1. Ge7C9 (space group P3m1): HSE theoretical band gap 0.24 eV
2. MgZnO2 (space group C2/m): AM05+U theoretical band gap 2.91 eV [experiment: MgZnO2 (alloy, P63mc): band gap = 4.5 eV (film)]
3. Ca2TlInBr5Cl (space group P1): evGW@r2SCAN theoretical band gap 5.99 eV
4. In2Ga4PAs5 (space group P3m1): GGA-PBEsol theoretical band gap 0.00 eV
5. SrO2 (space group Cmcm): HSEsol theoretical band gap 4.33 eV
6. Ba4Au2AsP (space group P2/m): LDA theoretical band gap 0.60 eV
7. Rb2HfBr4I2 (space group C2/m), +2.4% uniaxial strain along [010]: HISS theoretical band gap 4.28 eV
8. LaAuZnGa2 (space group I-4m2): HSE theoretical band gap 0.00 eV
9. AlIn2P3 (space group P6322): WC theoretical band gap 0.00 eV
10. D03 Mg3La: r²SCAN theoretical band gap 0.00 eV [experiment: band gap = 0 eV (a metal, no gap)]
11. SrAlF6 (space group Fm-3m), in the unit cell of CaAlF6: mBEEF theoretical band gap 0.00 eV
12. CdI2-type SiS2, ε_[11-20] = +1%, uniaxial: rVV10 theoretical band gap 1.17 eV
13. MnPd2Pb (space group Fm-3m), in the unit cell of MnPd2Sn: optPBE-vdW theoretical band gap 0.00 eV
14. LiVO2 (space group P63/mmc), in the unit cell of LiNbO2: HSE theoretical band gap 0.75 eV
15. WPt5 (space group P-62m), at p = 1.5 GPa: HSE12s theoretical band gap 0.00 eV
16. HfZr3Sn2N2 (space group P3m1): HSE theoretical band gap 0.00 eV
17. CsSr2O6I (space group R3): HISS theoretical band gap 5.13 eV
18. GaAl2As3 (space group P63mc): r2SCAN0 theoretical band gap 2.78 eV
19. CaHfSb2 (space group R3m): HSE theoretical band gap 0.00 eV
20. HgPbSe2 (space group P-4m2): HSE theoretical band gap 0.76 eV
21. SnNb2O6 (space group C2/c): DD-RSH-CAM theoretical band gap 2.83 eV [experiment: band gap = 2.4 eV]
22. Rb3Ag3Sb2 (space group R-3m), in the unit cell of Cs3Ag3Sb2: WC theoretical band gap 1.29 eV
23. Ca2RuIrGaSi (space group Pmm2), +2.25% shear strain between [010] and [100]: LAK theoretical band gap 0.00 eV
24. Be4Se3O (space group P-43m): N12-SX theoretical band gap 2.56 eV